CrCl3·6H2O (R-3c): calculated and measured properties

Density
- calculated, r2SCAN+U+rVV10: 1.89 g/cm³
- measured: 1.79 g/cm³ ([Cr(H2O)6]Cl3 isomer)

Formation energy
- calculated, r2SCAN+U+rVV10: -1.183 eV/atom
- measured: -2420 kJ/mol for CrCl3(H2O)6, or -1.14 eV/atom (formation enthalpy, [Cr(H2O)6]Cl3 isomer, 298 K)
- measured: -586.2 kcal/mol for CrCl3(H2O)6, or -1.155 eV/atom (formation enthalpy, violet [Cr(H2O)6]Cl3)

Volume
- calculated, r2SCAN+U+rVV10: 10.66 Å³/atom
- measured: 11.10 Å³/atom (diffraction)